DFT results

| compound | space group | method | remark | result | expt. |
|---|---|---|---|---|---|
| AgAuTe4 | P2/c | r²SCAN | without LO-TO splitting | highest Γ-point phonon frequency 170 cm-1 | highest zone-centre phonon 158 cm⁻¹ (300 K, polarized Raman) |
| rocksalt SrSe | - | r2SCAN+rVV10 | - | cohesive energy (E_c) 4.71 eV/atom | cohesive energy 776 kJ/mol (heats of formation) |
| D019 YAl3 | P63/mmc | r2SCAN+D3 | - | volume 19.3 A^3/atom | - |
| rutile MnF2 | P42/mnm | LDA | - | calculated bandgap 1.70 eV | band gap 9.0 eV (rutile) |
| Cu | Fm-3m | HSE06+D3 | - | K_0 160 GPa | bulk modulus 140 GPa (fcc) |
| GdC2 | I4/mmm | revPBE+D3 | - | cell length a 3.682 Å; lattice parameter c 6.222 Å | a = 3.718, c = 6.275 Å (α, tetragonal CaC2 type) |
| C15 LuRh2 | - | PBE | - | heat of formation -0.73 eV/atom | - |
| Ba2SmInSe5 | Cmc21 | HSEsol | - | cell length a 4.269 Å; b lattice parameter 18.792 Å; lattice parameter c 13.236 Å | a = 4.287, b = 18.805, c = 13.25 Å (153 K, diffraction, on the paper's own axes) |